We ran r2SCAN+D3(BJ) on ReWS4 (space group Cm) ((100) biaxial strain, ε = -1.5%) and found that its average volume per atom is 17.5 Å³/atom.

When Mg3ZnO4 (space group Pm-3m) (+1.2% uniaxial strain along [111]) is calculated with PBEsol, the lowest ω_opt(Γ) (< 0 if imaginary) is 179.7 cm-1, the ε_∞ (isotropic average) is 3.730, the direction-averaged n(0) is 1.931 and the optical birefringence (extraordinary minus ordinary) is 0.008.

When AgTi2 (space group I4/mmm) (+2% (001) biaxial strain, out-of-plane dimension fixed) is calculated with rev-vdW-DF2, the density of states within about 0.2 eV of the Fermi energy is 0.707 states/eV per atom and the mean carrier speed at the Fermi energy is 3.334 10⁵ m/s.

We ran PBE on NiCoGeSi (space group P4mm) (keeping the PtNiGeSi lattice) and found that its computed band-gap energy is 0.00 eV.

When HfZr3O8 (space group P-4m2) (-1.6% biaxial strain in the (001) plane) is calculated with PBEsol+SOC, the CBM effective mass is 0.85 m_e.

We ran LDA on PbTiCa2O6 (space group Fm-3m) and found that its hole eff. mass (directional harmonic avg.) is 1.158 m_e.

We ran rVV10 on niobium monoarsenide (NbAs) (space group P63mc) (remark: doubtful) and found that its density of states within about 0.2 eV of the Fermi energy is 0.628 states/eV per atom.

Measurements on In0.5Ga1.5O3 (alloy, monoclinic beta-Ga2O3 type (dominant), C2/m) find a band gap of 4.55 eV (film). We ran LDA on InGa3O6 (space group R3) (+0.75% uniaxial strain along [0001]) and found that its computed minimum direct energy gap is 2.233 eV.

As measured, unstrained TiC (Fm-3m) has a Poisson's ratio of 0.19, a longitudinal speed of sound of 10.03 km/s (298 K), a transverse speed of sound of 6.1 km/s (ceramic, 96% dense, pulse-echo ultrasonic) and a Debye temperature of 940 K (from elastic constants). When titanium(IV) carbide (TiC) (space group Fm-3m) (keeping the TiN lattice) is calculated with r2SCAN, the isotropic Poisson ratio (VRH) is 0.229, the polycrystalline longitudinal elastic wave velocity v_l is 11.04 km s⁻¹, the polycrystalline shear wave velocity is 6.548 km s⁻¹ and the Debye temperature derived from elastic moduli is 1020 K.

We ran r2SCAN on Pb2CaFeO4 (space group Pmmm) and found that its magnetic moment per atom is 0.48 Bohr magnetons per atom.

When β-tridymite silicon(IV) oxide (uniaxial [11-20] strain of -2.4%) is calculated with LAK (remark: doubtful), the hole eff. mass (directional harmonic avg.) is 1.513 m_e.

When In3PSb2 (space group I-4m2) (+0.5% biaxial strain in the (001) plane) is calculated with PBE, the lowest ω_opt(Γ) (< 0 if imaginary) is 35.71 cm-1.

When Pb2HfTiSe6 (space group Pmm2) is calculated with PBEsol+U (remark: doubtful: it relaxed to a cell whose proportions differ from the given one's by over 8%), the average volume per atom is 27.4 Å³/atom.

We ran MS2 on NiCo2FeB4 (space group Pm) and found that its computed band-gap energy is 0.00 eV.

When FeSi-type RuGe is calculated with LDA (remark: without LO-TO splitting), the highest-frequency Γ mode without LO–TO splitting is 306 cm-1.

We ran SevenNet-0 (machine-learned potential) on Ni3PdCo3Fe (space group P-4m2) (uniaxial [001] strain of -1.2%) and found that its average volume per atom is 11.4 Å³/atom.

When MnRbTe2 (space group I-4m2) (+3% (001) biaxial strain, out-of-plane dimension fixed) is calculated with PBE, the magnetic moment per atom is 1.00 Bohr magnetons per atom.

We ran HSE06@PBE on Zr2SnPbO6 (space group P4/mmm) and found that its computed band-gap energy is 3.11 eV.

When SnPBr (space group P3m1) is calculated with rVV10 (remark: doubtful: the cell is unstable against strain in DFT), the C11 is 36.88 GPa, the C12 is 68.51 GPa, the C13 is 18.24 GPa, the C33 is 33.07 GPa and the C44 is -21.23 GPa.

In the lab, ZnS (P63mc) shows a = 3.82, c = 12.48 Å (4H). In the lab, ZnS (wurtzite, P63mc) shows a density of 4.075 g/cm³. When 4H-zinc monosulfide is calculated with PBEsol, the lattice constant a is 3.787 Å, the unit cell dimension c is 12.40 Å, the mass per unit volume is 4.204 g/cc, the nearest-neighbor distance averaged over all atoms is 2.320 Å, the minimum first-shell distance around S is 2.319 Å and the maximum first-shell bond length around sulfur is 2.325 Å.

We ran r2SCAN on strontium lanthanum gallate (SrLaGaO4) (space group I4mm) and found that its computed band-gap energy is 3.81 eV.

We ran r2SCAN on CuK2Sb (space group Cmcm) ((001) biaxial strain, ε = +2%) and found that its lattice constant a is 10.76 Å, its cell length b is 8.054 Å, its unit cell dimension c is 6.132 Å, its mass per unit volume is 3.293 g/cc, its nearest-neighbor distance averaged over all atoms is 3.056 Å and its minimum first-shell distance around Sb is 2.507 Å.

When Ag3LaBa2O6 (space group P4/mmm) is calculated with PBEsol, the average volume per atom is 17.2 Å³/atom.

We ran WC on Ta2CN (space group P4/nmm) ((100) biaxial strain, ε = +1%) and found that its density of states within about 0.2 eV of the Fermi energy is 0.348 states/eV per atom, its E_strain is 4.091 meV atom⁻¹ and its mean in-plane stress (negative in compression) is 6.064 GPa.

We ran PW91 on VTi2CN2 (space group C2/m) (-1.5% (100) biaxial strain, out-of-plane dimension fixed) and found that its density of states within about 0.4 eV of the Fermi energy is 0.425 states/eV per atom.

In the lab, unstrained MoP (hP2, P-6m2) shows a = 3.23 Å. In the lab, unstrained MoP (hexagonal, P-6m2) shows a density of 7.34 g/cm³ (298 K). When molybdenum monophosphide (MoP) (space group P-6m2) ((0001) biaxial strain, ε = -2.4%) is calculated with PBE, the lattice constant a is 3.163 Å, the unit cell dimension c is 3.246 Å, the mass per unit volume is 7.493 g/cc, the nearest-neighbor distance averaged over all atoms is 2.443 Å, the minimum first-shell distance around P is 2.443 Å and the maximum first-shell bond length around phosphorus is 2.443 Å.

When GaAgCs2Cl6 (space group P4/mmm) is calculated with PET-OMat-S (machine-learned potential), the C44 is 8.33 GPa.

We ran PBE on MoHfSi (space group Pnma) (applied [100]–[010] shear of +3.38%) and found that its density of states within about 0.4 eV of the Fermi energy is 0.433 states/eV per atom.

We ran r2SCAN on ZrN (space group P63/mmc) and found that its lowest ω_opt(Γ) (< 0 if imaginary) is 128.7 cm-1.

We ran PBE+D3(BJ) on PtVS2Se2 (space group P-3m1) (+1.6% (0001) biaxial strain, out-of-plane dimension fixed) and found that its computed band-gap energy is 0.00 eV.

When AlPN2 (space group Pmma) is calculated with rev-vdW-DF2, the average volume per atom is 11.7 Å³/atom.

We ran PBEsol on CuAsS2 (space group P-4m2) and found that its mass per unit volume is 4.469 g/cc, its nearest-neighbor distance averaged over all atoms is 2.345 Å, its lattice constant a is 4.194 Å, its unit cell dimension c is 4.279 Å and its ⟨d⟩ from the S site to its 4 NNs is 2.355 Å.